First-principles data

With RPBE, we obtain for SnSe (tin selenide) (space group F-43m) (remark: doubtful: it includes the strain energy of another functional's geometry) a ΔE<sub>f</sub> of -0.19 eV per atom. As measured, SnSe (Pnma) has a formation enthalpy of -89.96 kJ/mol.

Calculations on ordered Mg<sub>0.25</sub>Zn<sub>0.75</sub>S (space group P3m1) with DFT (PBEsol) yield an elastic stiffness coefficient c<sub>33</sub> of 133.7 GPa and an elastic stiffness coefficient c<sub>44</sub> of 21.58 GPa.

With PET-MAD-S 1.6+D3(BJ) (machine-learned potential), we obtain for GeSSe (space group C2/m) a G<sub>VRH</sub> of 20.38 GPa, a Young's modulus E in the Hill approximation of 52.48 GPa and a ν (Hill average) of 0.287.

Calculations on MoSSe (space group P3m1) with GFN1-xTB (tight binding) (remark: doubtful: it relaxed to a cell whose proportions differ from the given one's by over 8%) yield a calculated bandgap energy of 0.54 eV. In the lab, MoSSe (P3m1) shows an optical gap of 1.68 eV (film, 1 layer, photoluminescence).

With DFT-LDA, we obtain for TiVSi<sub>2</sub> (titanium vanadium silicide) (space group Pmmm) a DOS within ~0.2 eV of E<sub>F</sub> of 0.682 states/eV per atom and a mean magnitude of the group velocity on the Fermi surface of 3.888 10⁵ m/s.

Calculations on ordered Hf<sub>0.125</sub>Ti<sub>0.875</sub>Si (space group Pm) (-2.4% uniaxial deformation along [100], cell otherwise fixed) with r2SCAN meta-GGA yield a ⟨d<sub>NN</sub>⟩ of 2.462 Å, a shortest bond length from Si to its first coordination sphere of 2.371 Å and a longest Si bond length in the first coordination shell of 2.806 Å.

With PBE+D3(BJ), we obtain for WS3 (space group P4/nmm) an a-axis length of 6.310 Å, a unit-cell edge length c of 5.688 Å, a mass per unit volume of 4.107 g/cc, a ⟨d<sub>NN</sub>⟩ of 2.218 Å and a shortest W–X distance (X any atom) of 2.125 Å.

With mBJ, we obtain for Mg<sub>3</sub>Y<sub>2</sub>P<sub>4</sub> (magnesium yttrium phosphide) (space group P-43m) a CBM effective mass of 0.51 m_e.

Calculations on ZrP5 (space group Cmcm) with PBE+D3(BJ) yield a ΔE<sub>f</sub> of -0.50 eV per atom.

With LAK, we obtain for full-Heusler Ru<sub>2</sub>MnSi (remark: not the ground state) a DOS within ~0.2 eV of E<sub>F</sub> of 0.521 states/eV per atom, a mean magnitude of the group velocity on the Fermi surface of 3.727 10⁵ m/s, a near-E<sub>F</sub> spin polarization of 89.32 % and a max. atomic spin moment m<sub>s</sub> of 3.311 μB.

With PET-OMat-S (machine-learned potential), we obtain for BaZn<sub>2</sub>B<sub>2</sub> (barium zinc boride) (space group I4/mmm) a G<sub>VRH</sub> of 39.45 GPa, a Young's modulus E in the Hill approximation of 96.27 GPa, an elastic stiffness coefficient c<sub>11</sub> of 167.3 GPa, an elastic stiffness coefficient c<sub>12</sub> of -6.71 GPa, an elastic stiffness coefficient c<sub>13</sub> of 34.24 GPa and an elastic stiffness coefficient c<sub>33</sub> of 73.83 GPa.

With r2SCAN meta-GGA, we obtain for Zn2Fe2Nb2O9 (space group Cc) a magnetic moment of 0.53 μB/atom.

Calculations on Hf5NbCN5 (space group P3m1) with PET-OMat-S (machine-learned potential) (remark: without LO-TO splitting) yield a highest optical phonon frequency at Γ of 615 1/cm.

With DFT (PBE), we obtain for beta-quartz SiO<sub>2</sub> (-1.5% (10-10) biaxial strain) a volume per atom of 13.8 Å^3/atom. In the lab, unstrained SiO2 (P6222) shows a volume of 13.23 Å³/atom (diffraction).

With DFT (PBE), we obtain for L12 Au3Ni (space group Pm-3m) (at 8 GPa) a calculated bandgap energy of 0.00 eV.

Calculations on AgFeMnO4 (space group Imma) with r2SCAN meta-GGA (remark: not the ground state) yield a magnetic moment of 1.14 μB/atom.

Calculations on ordered ScGa<sub>0.5</sub>Al<sub>0.5</sub>O<sub>3</sub> (space group R3) with DFT (PBE) (remark: without LO-TO splitting) yield a highest optical phonon frequency at Γ of 648 1/cm.

With PBE+D3(BJ), we obtain for Al2PAs (space group Pmn21) (+1.6% biaxial strain in the (001) plane) a calculated smallest valence-to-conduction band gap at the same k-point of 1.565 eV.

Calculations on ordered Sn<sub>0.5</sub>Ge<sub>0.25</sub>Si<sub>0.25</sub>O<sub>2</sub> (space group Pm) with PBE+D3(BJ) yield a calculated bandgap energy of 1.10 eV.

With DFT (PBE), we obtain for HfVTi<sub>2</sub>Si<sub>4</sub> (hafnium vanadium titanium silicide) (space group Pmm2) a DOS within ~0.2 eV of E<sub>F</sub> of 0.558 states/eV per atom.

Calculations on Ca<sub>2</sub>MgMn<sub>2</sub>O<sub>7</sub> (calcium magnesium manganese oxide) (space group I4/mmm) with r2SCAN meta-GGA yield a calculated band gap on the k-point mesh, which may exceed the true gap (0 if below 0.1 eV) of 1.06 eV.

Calculations on tetragonal Cu2MnGaTe4 (space group I-4) with PET-OMat-S (machine-learned potential) (remark: without LO-TO splitting) yield a highest optical phonon frequency at Γ of 202 1/cm.

With DFT (PBEsol), we obtain for Bi<sub>2</sub>PbSnO<sub>6</sub> (bismuth lead tin oxide) (space group Pmm2) an a-axis length of 3.755 Å, a b of 7.665 Å, a unit-cell edge length c of 5.801 Å, a mass per unit volume of 8.352 g/cc and a ⟨d<sub>NN</sub>⟩ of 2.140 Å.

With r2SCAN+D4, we obtain for BiSbS3 (space group C2) (+3% biaxial strain in the (001) plane, other dimensions held) a calculated bandgap energy of 1.46 eV.